Calculated properties

Calculations on La2Ge [I4/mmm] with r²SCAN yield a formation energy of -0.73 eV per atom.

Calculations on La2Ni2O5 [C2/c] with r2SCAN+U yield a volume of 12.7 Å³ per atom.

Experimentally, SnP2O7 (Pa-3) has a volume of 14.04 Å³/atom (diffraction). Calculations on SnP2O7 [R-3] with r²SCAN yield a volume of 13.8 Å³ per atom.

With spin-polarised G0W0@HSE06 (with r2SCAN+U's spin-orbit coupling added), we obtain for Zn2GaMoO5 [R3m] (start: HSE06) a band gap by G0W0 from HSE06 with spin-orbit coupling of 2.15 eV, a splitting of the conduction edge between the spins by G0W0 from HSE06 with spin-orbit coupling of 0.00 eV and a margin from the conduction edge up to the lowest empty d level by G0W0 from HSE06 with spin-orbit coupling of 1.97 eV.

Calculations on the (101) Ti4Co2Pd3Sn4 surface [P42/nmc] with r²SCAN yield a work function of 4.26 eV.

Calculations on ZnAlGeN3 [P21] with r²SCAN yield a density of 5.19 g/cm³, an energy above competing phases of 1 meV/atom and a cohesive energy of 4.65 eV/atom.

With r²SCAN, we obtain for Ca2HfOS3 [Pnnm] (spin-unpolarized) a volume of 22.1 Å³ per atom.

Calculations on CaFe(CO3)2 [P-1] (double counting: following, kelvin: 600) with PBEsol+DMFT at 600 K yield a magnetic ions' share of the states at the poorer edge of that gap of 13 %.

Calculations on Mg4VO5 [I4/m] with r²SCAN yield a magnetic moment of 0.00 μB per atom.

Calculations on HgBeTe2 [P42/m] with AFQMC on cohesion (with the RPA's size correction) yield a cohesive energy by AFQMC of 2.42 eV per atom and a share of the cohesive energy that comes from correlation of 47 %.

Calculations on Li7O2 [I4/mmm] with r²SCAN (remark: the magnetic order is undecided) yield a largest atomic moment of 0.07 μB, a magnetisation of 0.08 T and a size of the spin polarisation at Fermi level of 9 %.

Calculations on Mg4BAsSe4 [Cmc21] with r2SCAN+rVV10 yield a volume of 19.0 Å³ per atom.

With r2SCAN+rVV10, we obtain for Ag2ZnCoS3 [P1] a computed band gap of 0.00 eV.

With r²SCAN, we obtain for Fe4Rh3Pd [Im-3m] a density of 9.76 g/cm³, a cohesive energy of 5.06 eV/atom and a states at Fermi level of 0.832 per eV per atom.

Calculations on CuVN2 [Pna21] with r²SCAN yield a computed band gap of 0.69 eV.

With r²SCAN, we obtain for W7Ge3 [P4/mmm] (spin-unpolarized) a volume of 15.4 Å³ per atom.